Simulation summary

Crystal, Symmetry, Case, measured, Method, Remark, Result
rhombohedral YCl, "R-3m, rhombohedral", -, -, PET-OMAD-S (machine-learned potential), -, V/N 28.0 Å³ per atom
Lu2InSe, R-3m, on the lattice of Sc2InSe, -, DFT-PBEsol, -, theoretical band-gap energy 0.00 eV
rhombohedral Al2Cu3Ge, "R-3m, rhombohedral", -, -, PET-OMat-S (machine-learned potential), -, V/N 14.3 Å³ per atom
orthorhombic Ga3AlAs2Sb2, "Pmm2, orthorhombic", -, -, SCAN+rVV10, doubtful: the gap is so narrow that the bands may be inverted, electron effective mass 0.12 m_0
rhombohedral Cs2Rb2BeAs2, "R-3m, rhombohedral", -, -, DFT-PBEsol, doubtful, average high-frequency dielectric constant 5.036; direction-averaged n(0) 2.244
monoclinic Ta2Nb2Pt, "Cm, monoclinic", "under uniaxial strain of +3.6% in the [010] direction, other dimensions fixed", -, DFT (r2SCAN), without LO-TO splitting, maximum zone-center phonon frequency (no LO-TO splitting) 227 cm-1
orthorhombic NaGeNO, "Pmmn, orthorhombic", -, -, DFT (r2SCAN), doubtful, harmonic average of the effective mass of holes over crystal directions 0.686 m_0
rhombohedral HgZn3S3Te, "R3m, rhombohedral", -1.6% uniaxial deformation along [1-100], -, PET-MAD-S 1.6+D3(BJ) (machine-learned potential), without LO-TO splitting, maximum zone-center phonon frequency (no LO-TO splitting) 328 cm-1
rhombohedral Ba2BiI, "R-3m, rhombohedral", -, -, DFT (r2SCAN), doubtful, harmonic average of the effective mass of holes over crystal directions 0.619 m_0
C49 HfGe2, -, "(010) biaxial strain, ε = -4.5%", "unstrained HfGe2 (Cmcm): band gap = 0 eV (a metal, no gap)", DFT (r2SCAN), -, theoretical band-gap energy 0.00 eV
Föppl-structure LiO, -, "(10-10) biaxial strain, ε = +1.6%", "unstrained LiO (P63/mmc): optical gap = 3.0 eV (powder, 295 K, UV/Vis diffuse reflectance)", TASK, -, theoretical lowest direct band-gap energy E_dir 3.279 eV
Cs2Li4BiSb, Pmm2, -, -, DFT-PBEsol, -, Debye temperature from elastic constants 161.7 K
monoclinic Cu2TiSe3, "C2/m, monoclinic", at the lattice parameters of Cu2HfSe3, -, DFT-PBEsol, -, theoretical lowest direct band-gap energy E_dir 0.290 eV
trigonal CsLiZnO2, "P3m1, trigonal", -, -, WC, -, formation energy from the elements -1.54 eV/atom
Rb2GeF4Br2, I4/mmm, -, -, TM, -, V/N 24.3 Å³ per atom
cubic Zr2MoAu, "Fm-3m, cubic", "(001) biaxial strain, ε = +2%", -, HISS, -, lowest optical-branch frequency at the BZ center (negative for an imaginary mode) 123.8 cm-1
trigonal BaMgZn2Ga2, "P-3m1, trigonal", -, -, PBEsol+D3(BJ), -, V/N 20.6 Å³ per atom
tetragonal CaY2InO, "P4/mmm, tetragonal", -, -, DFT-PBEsol, -, basal-plane ρλ 19.88 10⁻¹⁶ Ω m²; (ρλ)_c 36.12 10⁻¹⁶ Ω m²; VRH Poisson's ratio 0.211; longitudinal sound velocity vl (polycrystalline) 5.301 km/s; transverse acoustic velocity vT in polycrystalline form 3.207 km/s; Debye temperature from elastic constants 380.9 K
orthorhombic LiGaSSe, "I212121, orthorhombic", "(010) biaxial strain, ε = -1%", -, DFT-PBEsol, -, V/N 21.0 Å³ per atom
monoclinic K2TlGaSe6, "Cm, monoclinic", -, -, DFT (LDA), doubtful: the gap is so narrow that the bands may be inverted, harmonic average of the effective mass of holes over crystal directions 0.295 m_0
orthorhombic InGa3AsBi3, "Amm2, orthorhombic", "(001) biaxial strain, ε = +1%", -, DFT (LDA), -, E_strain 1.127 meV atom⁻¹; ⟨σ∥⟩ (tension positive) 0.645 GPa
rhombohedral MnVF6, "R-3, rhombohedral", -, -, DFT (r2SCAN), "doubtful: the run may have ended in a false, metastable or unconverged electronic or spin state", lowest optical-branch frequency at the BZ center (negative for an imaginary mode) -779.1 cm-1
monoclinic Cu2CdSnSeTe3, "Cm, monoclinic", -1.5% uniaxial deformation along [010], -, DFT-PBEsol, -, theoretical band-gap energy 0.00 eV
triclinic Li2HgCl3I, "P1, triclinic", -, -, PET-OMat-S (machine-learned potential), -, V/N 29.3 Å³ per atom
SrSc2HfO6, R-3, -, -, QSGW, -, theoretical lowest direct band-gap energy E_dir 7.720 eV
orthorhombic SrCaSnO4, "Pmc21, orthorhombic", -, -, DFT (r2SCAN), -, average distance between Sr and its 7 nearest neighbours 2.546 Å
rhombohedral Na2LiAc3Sb3H3, "R32, rhombohedral", -, -, DFT (r2SCAN), -, harmonic average of the effective mass of holes over crystal directions 0.843 m_0; Hill shear modulus 31.85 GPa; Hill Young's modulus EH 79.14 GPa; maximum zone-centre phonon frequency ω_max of the modelled cell 885.0 cm-1; alloy formation enthalpy from the P3m1 parent compounds LiAcSbH and NaAcSbH 1.829 meV atom⁻¹; VRH Poisson's ratio 0.242
tetragonal Na2HgTe2, "I4/mmm, tetragonal", -, -, PBEsol+D3(BJ), -, theoretical lowest direct band-gap energy E_dir 1.132 eV
rhombohedral BSiPN4, "R3, rhombohedral", -, -, MS0, -, theoretical lowest direct band-gap energy E_dir 5.341 eV
monoclinic TiSe3, "P21/m, monoclinic", -, -, GFN1-xTB (tight binding), doubtful, theoretical band-gap energy 0.00 eV
rhombohedral RbRhS2, "R-3m, rhombohedral", -, -, DFT-PBEsol, -, theoretical band-gap energy 0.93 eV
rhombohedral InAlTe3, "R32, rhombohedral", -, -, PET-OMAD-S (machine-learned potential), -, C44 9.94 GPa; VRH Poisson's ratio 0.378; longitudinal sound velocity vl (polycrystalline) 3.447 km/s; transverse acoustic velocity vT in polycrystalline form 1.528 km/s; Debye temperature from elastic constants 166.9 K